DFT results

Formula; Symmetry; System; Functional; Volume [Å^3/atom]; observed
MgCd2PAs; P3m1; +1.2% uniaxial strain along [11-20]; MACE-MPA-0 (machine-learned potential); 22.2; -
CsLiCrO4; F-43m; -3% biaxial strain in the (111) plane; PBE; 19.2; -
Mg2Cd2HgS5; R3m, rhombohedral; [0001] axis strained uniaxially by -0.75%; PBEsol; 24.0; -
NaH; Fm-3m; -; PBE; 14.1; volume 14.53 Å³/atom (diffraction)
NaCl-type strontium monotelluride; -; -; PBEsol; 36.2; -
AuSn3; Pm-3m; -; PBE; 25.0; -
tellurium (Te); Pm-3m, cubic; input structure in space group R-3m; LDA; 31.4; Te (P3121): volume 33.94 Å³/atom (diffraction)
NiIr; Fd-3m, cubic; -; MACE-MPA-0 (machine-learned potential); 13.0; -
NiAs-type MoN; P63/mmc; -; PET-MAD-S 1.6 (machine-learned potential); 10.0; MoN (P63mc): volume 10.01 Å³/atom (diffraction)
Sr2CuSbO6; Fm-3m, cubic; [001] axis strained uniaxially by +1%; PBEsol; 12.3; -
Bi2OSBr2; P-4m2, tetragonal; -; MACE-MPA-0+D3(BJ) (machine-learned potential); 23.4; -
lonsdaleite (carbon); -; -; rSCAN; 5.6; volume 5.66 Å³/atom (diffraction)
GaBN2; Pmm2, orthorhombic; under an applied pressure of 1.5 GPa; r2SCAN+rVV10; 10.7; -
B20 nickel monosilicide; P213, cubic; [110] axis strained uniaxially by +1.5%; PBE; 11.6; unstrained NiSi (Pnma): volume 12.09 Å³/atom (diffraction)
BST 50/50 (BaSrTi2O6); Pm, monoclinic; under an applied pressure of 4 GPa; PET-OMAD-S (machine-learned potential); 11.9; -
Zn2SSe; P63mc; -; PBE; 22.0; -
In2SeS; P-6m2, hexagonal; -; PET-OMat-S+D3(BJ) (machine-learned potential); 27.8; -
In2GaAlN4; Pm, monoclinic; (010) biaxial strain, ε = +2%; PBE; 13.8; -
BaCaTi2O6; P4mm, tetragonal; [110] axis strained uniaxially by -1%; MACE-MPA-0 (machine-learned potential); 12.9; -
Pb2ZrNbO6; P4/mmm, tetragonal; -; PBEsol; 13.7; -
AgGaTe2; I-42d; -; MACE-MPA-0 (machine-learned potential); 31.8; volume 29.51 Å³/atom (diffraction)
In4NAs3; R3m, rhombohedral; -; PET-OMAD-S (machine-learned potential); 24.8; -
NaAuRe2O8; I-4, tetragonal; under an applied pressure of 6 GPa; PET-OMAD-S (machine-learned potential); 12.3; -
InAg3O2; Pmma, orthorhombic; -; MACE-MPA-0 (machine-learned potential); 19.3; -
Zr2TiPtSi4; Pm; -1% biaxial strain in the (001) plane; r²SCAN; 16.7; -
Y2CuO4; I4/mmm, tetragonal; under an applied pressure of 6 GPa; PET-OMat-S (machine-learned potential); 12.1; -
W3ZrS4Se4; P-6m2; +2.4% biaxial strain in the (0001) plane; optB88-vdW; 21.6; -
Sr2ZrTiO6; P4/mcc, tetragonal; -; MACE-MPA-0 (machine-learned potential); 13.3; -
cubic perovskite lead metastannate; -; [001] axis strained uniaxially by -1%; PBEsol; 13.5; unstrained PbSnO3 (Fd-3m): volume 15.39 Å³/atom (diffraction)
Mg3SeTe2; I-4m2, tetragonal; -; LDA; 30.5; -
AuSbO2; P4mm; -; SevenNet-l3i5 (machine-learned potential); 14.9; -
FePb2TaO6; Fm-3m, cubic; (111) biaxial strain, ε = +1%; PET-OMat-S (machine-learned potential); 12.9; -